First-principles data

## ordered Ti$_{0.5}$Hf$_{0.25}$Zr$_{0.25}$Rh$_{3}$ (I4/mmm)
GGA-PBEsol results
cell volume per atom: 14.3 Å³ per atom

## Ba2YTaO6 (P4/mmm)
WC results
computed lowest direct band-gap energy E$_{dir}$: 0.598 eV
experiment: Ba2YTaO6 (Fm-3m): band gap 4.6 eV (powder, diffuse reflectance)

## C$_{11}$H$_{15}$CuCl$_{2}$N$_{2}$O$_{2}$ (P1), at a pressure of 4 GPa
rVV10 results
remark: doubtful: the cell isn't fully relaxed
lowest q = 0 optical phonon frequency ν$_{opt}$ (minus sign if imaginary): 61.05 cm^-1

## ZnAl2B6 (P6/mmm)
PET-OMAD-S (machine-learned potential) results
remark: without LO-TO splitting
top zone-centre optical mode: 918 cm^-1

## SrCu$_{4}$Ge$_{3}$ (P4/mmm), same cell size and shape as SrAg$_{4}$Ge$_{3}$
MACE-MPA-0 (machine-learned potential) results
elastic stiffness constant C$_{11}$: 67.03 GPa
elastic stiffness constant C$_{12}$: 3.08 GPa
elastic stiffness constant C$_{13}$: 11.96 GPa
elastic stiffness constant C$_{33}$: 25.11 GPa
elastic stiffness constant C$_{44}$: -3.81 GPa

## VFeCoGa (P4$_{2}$22)
GGA-PBEsol results
total magnetic moment per atom: 0.24 μB/atom

## AlAu$_{5}$P (P4/mmm)
PET-OMat-S (machine-learned potential) results
lowest q = 0 optical phonon frequency ν$_{opt}$ (minus sign if imaginary): 18.09 cm^-1

## Co$_{8}$Li$_{3}$ZnGe$_{4}$ (I4/mmm)
rev-vdW-DF2 results
remark: doubtful: it includes the strain energy of another functional's geometry
formation energy: -0.07 eV per atom

## Kr (krypton) (Im$\bar{3}$m), at a pressure of 2 GPa
HSE06+D3 results
computed lowest direct band-gap energy E$_{dir}$: 8.834 eV
experiment: Kr (solid, Fm-3m) at ambient pressure: band gap 11.6 eV (single crystal)

## C$_{10}$H$_{10}$Cl$_{2}$HgN$_{6}$O$_{2}$ (P$\bar{1}$), at a pressure of 6 GPa
r2SCAN+rVV10 results
computed lowest direct band-gap energy E$_{dir}$: 1.968 eV

## Ca$_{2}$CrO$_{3}$I (P4/nmm)
rVV10 results
incompressibility: 55 GPa

## LaIrCoO$_{6}$ (P312), at a pressure of 2 GPa
BLYP results
total magnetic moment per atom: 0.29 μB/atom

## ZrW$_{2}$O$_{8}$ (zirconium tungstate) (P$\bar{3}$m1)
HSE06+D3 results
m$_{e}$*: 0.77 m_0

## VW3 (Immm)
SevenNet-l3i5 (machine-learned potential) results
cell volume per atom: 15.5 Å³ per atom

## CaLaFe$_{4}$Ge$_{4}$ (P4/mmm)
GGA-PBEsol results
DOS near E$_{F}$ (about ±0.2 eV): 0.945 states/eV per atom
spin polarisation in the vicinity of the Fermi level: -45.55 %
polycrystalline shear modulus in the Voigt-Reuss-Hill approximation: 52.00 GPa
E$_{Hill}$: 135.3 GPa
elastic stiffness constant C$_{11}$: 199.2 GPa
elastic stiffness constant C$_{12}$: 63.27 GPa

## TiIr2Ga (I4/mmm), -2% uniaxial strain along [001]
GGA-PBEsol results
DOS near E$_{F}$ (about ±0.2 eV): 0.248 states/eV per atom
⟨v$_{F}$⟩: 7.126 10⁵ m/s
strain energy: 4.273 meV per atom
uniaxial stress (tension positive): -4.954 GPa

## AgCu$_{4}$NiSn$_{2}$ (Pm), (010) biaxial strain, ε = -1%
r²SCAN results
DOS near E$_{F}$ (about ±0.2 eV): 0.359 states/eV per atom
strain energy: 1.854 meV per atom
average in-plane normal stress (+ tensile, − compressive): -1.706 GPa

## Zr$_{2}$TiPtS$_{8}$ (P2/m)
rev-vdW-DF2 results
computed band gap: 0.28 eV

## lead hafnium niobium oxide Pb2HfNbO6 (I4mm, No. 107)
SevenNet-0 (machine-learned potential) results
cell volume per atom: 14.2 Å³ per atom

## Fe3Co4Si (P4/mmm)
GGA-PBEsol results
density ρ: 8.300 g/cm³
average distance from each atom to its closest neighbor: 2.402 Å
a-axis length: 3.910 Å
lattice constant c: 5.645 Å
average nearest-neighbor distance at the 8-coordinate Si site: 2.392 Å

## Ti$_{2}$W$_{7}$ (P$\bar{3}$m1)
r²SCAN results
cell volume per atom: 15.9 Å³ per atom

## D03 trimanganese silicide, uniaxial strain ε = -0.5% along [111]
LDA results
DOS near E$_{F}$ (about ±0.2 eV): 1.218 states/eV per atom
⟨v$_{F}$⟩: 1.726 10⁵ m/s
spin polarisation in the vicinity of the Fermi level: 45.74 %
largest on-site spin moment: 1.604 μB
strain energy: 0.308 meV per atom
uniaxial stress (tension positive): -1.848 GPa
experiment: unstrained Mn3Si (Heusler type, Fm-3m): ordered moment 2 μB (for Mn, Mn I site, approximate)

## Nb2MnAu9 (P4/mmm)
GGA-PBEsol results
density ρ: 16.26 g/cm³
average distance from each atom to its closest neighbor: 2.876 Å
a-axis length: 4.119 Å
lattice constant c: 12.12 Å
average nearest-neighbor distance at the 12-coordinate Au site: 2.894 Å

## ScAgO2 (P63/mmc)
r2SCAN-L results
cell volume per atom: 13.9 Å³ per atom